Simulation summary

Q: What does SCAN give for orthorhombic ordered Zr0.25Ti0.75O2 (space group No. 21)?
A: The theoretical E_g^dir is 2.606 eV.

Experiment gives AlN (F-43m) a smallest direct gap of 5.93 eV (film, spectroscopic ellipsometry).
Q: What does PBE0 give for AlN (space group F-43m)?
A: The theoretical E_g^dir is 6.449 eV.

Q: What does HSE06@PBE give for orthorhombic Hf1 O12 Pb4 Sn2 Zr1 (space group No. 38)?
A: The theoretical E_g^dir is 3.558 eV.

Task: estimate the HSE06@PBE result for monoclinic ordered Ge1.5Si1.5N4 (space group No. 6) (+2% (100) biaxial strain).
Answer: theoretical E_g^dir 4.284 eV

Task: estimate the PBEsol result for monoclinic Ge1 Mg2 N4 Si1 (space group No. 7) (at 2.5 GPa).
Answer: theoretical E_g^dir 3.713 eV

Task: estimate the GLLB-SC result for a sheet of HfS2 (+4% uniaxial strain along a shortest lattice vector, other dimensions held).
Answer: theoretical E_g^dir 3.078 eV

Task: estimate the PBEsol result for tetragonal Ba1 O6 Sr1 Zr2 (space group No. 123) (-1% (001) biaxial strain).
Answer: theoretical E_g^dir 3.421 eV

Q: What does HSE06@PBE give for rhombohedral B1 In1 P1 Sb1 (space group No. 160)?
A: The theoretical E_g^dir is 1.324 eV.

Task: estimate the HSE06@PBE result for rhombohedral ordered GeSe0.5Te0.5 (space group No. 166).
Answer: theoretical E_g^dir 0.453 eV

Q: What does HSE06@PBE give for rhombohedral Li1 Pt2 S3 (space group No. 166)?
A: The theoretical E_g^dir is 1.584 eV.

Task: estimate the HSE06@PBE result for rhombohedral C1 F1 K3 O3 (space group No. 167) (+2% (10-10) biaxial strain).
Answer: theoretical E_g^dir 5.520 eV

Q: What does HSE06 give for monoclinic Au1 S2 Sb1 (space group No. 15) (in the AgSbS2 lattice)?
A: The theoretical E_g^dir is 1.608 eV.